Simulation summary

In experiments on Na2NiO2 (Cmc21), the volume is 11.84 Å³/atom (diffraction). Na2NiO2 (Immm) was studied in DFT (PBEsol), where its cell volume per atom equals 12 Å^3/atom.

hexagonal Mo3WN4 (P-6m2, No. 187) (+1.5% isotropic strain within the (0001) plane) was studied in DFT (PBE), where its cell volume per atom equals 10 Å^3/atom.

Within DFT (PBEsol), tetragonal ZnFeTe2 (P-4m2, No. 115) is found to have a cell volume per atom of 27 Å^3/atom.

Within DFT (LDA), PbSnSSe (R3m) is found to have a cell volume per atom of 32 Å^3/atom.